First-principles data

InGa5Al2P2As6 (No. 42) was studied in HSE06, where its computed direct band gap equals 1.639 eV.

PtWSe4 (C2/m) was studied in r2SCAN+rVV10, where its ΔHf equals -0.25 eV per atom.

Within optB88-vdW, MgLaYAl (P-43m) is found to have a ΔHf of -0.28 eV per atom.

Within GFN1-xTB (tight binding), Pb4CdTe5 (No. 139) (-2% biaxial strain in the (001) plane) is found to have a strain energy per atom of 20.76 meV atom⁻¹ and a half-trace of the in-plane stress tensor (compression negative) of -5.866 GPa.

Ti2NbMoSe8 (Cm) (+1.5% biaxial strain in the (100) plane) was studied in r2SCAN+rVV10, where its computed bandgap energy equals 0.00 eV.

AuSn2Bi (No. 11) was studied in OFR2 (remark: doubtful: it includes the strain energy of another functional's geometry), where its ΔHf equals 0.01 eV per atom.

TaV2Ni6Cd3 (Cmmm) was studied in r2SCAN, where its mass density equals 9.896 g/cm3, its mean NN distance equals 2.553 angstrom, its length of lattice vector a equals 3.851 angstrom, its length of lattice vector b equals 11.62 angstrom, its c-axis lattice parameter equals 7.292 angstrom and its mean Cd-site bond distance (CN = 12) equals 2.745 angstrom.

Within HSE06, Li3TaO4 (No. 113) is found to have a computed bandgap energy of 5.47 eV. When Li3TaO4 (alloy, Fm-3m) is measured, the band gap is 4.65 eV.

Within mTASK, RbCr5S8 (No. 12) (+1.5% biaxial strain in the (001) plane, other dimensions held) is found to have a computed bandgap energy of 0.63 eV.

Cu4SrCS (No. 187) was studied in PBEsol, where its cell volume per atom equals 16.7 Å³/atom.

Within optB88-vdW, tetra-auricupride (AuCu) (-1.5% biaxial strain in the (100) plane) is found to have a mean density of states in a window of roughly ±0.2 eV centred on EF of 0.306 states/eV per atom, an average electron speed at the Fermi level of 11.08 10⁵ m/s, a strain energy per atom of 2.981 meV atom⁻¹ and a half-trace of the in-plane stress tensor (compression negative) of -1.451 GPa.

Within r2SCAN, SrPb2Te3 (No. 71) is found to have a softest optical mode frequency at q = 0 (negative if unstable) of 22.30 cm⁻¹.